Simulation summary

Calculations on NbV8Mo in C2/m, #12 with HISS yield an average DOS within approximately ±0.2 eV of the Fermi level of 0.961 states/eV per atom.
With DFT (PBEsol), we obtain for MoTlO4 in Cmmm an average DOS within approximately ±0.2 eV of the Fermi level of 0.230 states/eV per atom, a spin polarization near E_F of 30.63 %, a Voigt–Reuss–Hill shear modulus of 50.57 GPa, an E_VRH of 134.8 GPa, a maximum atom-resolved spin moment of 0.675 Bohr magnetons and a Poisson's ratio from the Hill-averaged bulk and shear moduli of 0.333.
Calculations on MnPt3Pd in Imm2, #44 with DFT (PBEsol) (remark: not the ground state) yield an average DOS within approximately ±0.2 eV of the Fermi level of 1.319 states/eV per atom, a spin polarization near E_F of 18.05 % and a maximum atom-resolved spin moment of 3.658 Bohr magnetons.
With DFT (r2SCAN), we obtain for Nb4CoPt3Ge4 in Pm, #6 a heat of formation of -0.55 eV/atom.
With hybrid DFT (HSE06), we obtain for Zr4Fe2Pt2SbAs3 in C2, #5 ((100) in-plane biaxial strain of -3%) a computed E_gap of 1.57 eV.
With TPSSh, we obtain for MgSc2Se4 in P-42m, #111 a computed direct band gap of 3.029 eV. In the lab, MgSc2Se4 (Fd-3m) shows a band gap of 2.3 eV (powder, optical absorption).
With DFT (PBEsol), we obtain for VPt4 in C2/m, #12 a volume of 14.5 A^3/atom.
Calculations on CsB3S5 in P1, #1 (under uniaxial strain of -1.5% in the [100] direction) with MACE-MPA-0 (machine-learned potential) yield an energy relative to the unstrained structure of 0.879 meV atom⁻¹ and a uniaxial normal stress (compression negative) of -0.753 GPa.
With revTPSS, we obtain for Hf2PtNiSi4 in Pm (-0.75% biaxial strain in the (001) plane) an average DOS within approximately ±0.2 eV of the Fermi level of 0.271 states/eV per atom.
With DFT (PBEsol), we obtain for Mg2HgZnS4 in P3m1 a θ_D^el of 258.9 K.
Calculations on HgS in P3m1, #156 with hybrid DFT (HSE06) yield a computed direct band gap of 0.398 eV. Experimentally, HgS (hexagonal, P3121) has a band gap of 2.0 eV (300 K).
Calculations on TiAlTa2O8 in P2, #3 with DFT (PBEsol) yield a volume of 10.5 A^3/atom.
With r²SCAN+D3(BJ), we obtain for C18H14N2S4 in P21/c, #14 a m_e* of 2.97 mₑ.
With SCAN+rVV10, we obtain for TaNbRuCo3 in R3m, #160 an average DOS within approximately ±0.2 eV of the Fermi level of 0.887 states/eV per atom, a spin polarization near E_F of 8.53 % and a maximum atom-resolved spin moment of 1.472 Bohr magnetons.
Calculations on Ni6InO8 in Fm-3m, #225 with MACE-MPA-0 (machine-learned potential) yield a Voigt–Reuss–Hill shear modulus of 23.98 GPa, an E_VRH of 65.82 GPa, a C11 of 120.7 GPa, a C12 of 68.74 GPa, a C44 of 22.73 GPa and a Poisson's ratio from the Hill-averaged bulk and shear moduli of 0.372.
Calculations on Pb2CdZnSe4 in Pm, #6 with rMS-RPBEl yield a m_e* of 0.54 mₑ.